DFT results

| Formula | Space group | Method | Remark | Result | experiment |
|---|---|---|---|---|---|
| EuB2OF6 | P-1, No. 2 | r2SCAN+rVV10 | - | calculated minimum direct band gap 2.22 eV | - |
| Fe2AgLiTe4 | Pm, No. 6 | HSE06 hybrid DFT | - | calculated minimum direct band gap 1.28 eV | - |
| ilmenite sodium bismuthate | - | HSE06 hybrid DFT | - | calculated minimum direct band gap 2.73 eV; calculated SOC-corrected band gap 2.67 eV | band gap = 2.6 eV |
| ZnDyRbTe3 | Cmcm, No. 63 | HSE06 hybrid DFT | 4f levels left out | calculated minimum direct band gap 2.10 eV | - |
| PdSeS | P212121, No. 19 | HSE06 hybrid DFT | - | calculated minimum direct band gap 1.38 eV | PdSeS (alloy, Pbca): band gap = 0.65 eV |
| lead hexachloroplatinate | R-3m, No. 166 | HSE06 hybrid DFT | - | calculated minimum direct band gap 2.70 eV | - |
| Ag2TeSe2S | P21/c | HSEsol | - | calculated minimum direct band gap 1.28 eV; calculated SOC-corrected band gap 1.21 eV; crystallographic density Dx 6.21 g/cm^3; energy relative to competing phases 37 meV per atom | - |
| VRb2Br4Cl2 | I4/mmm, No. 139 | r2SCAN+rVV10 | - | calculated minimum direct band gap 0.63 eV | - |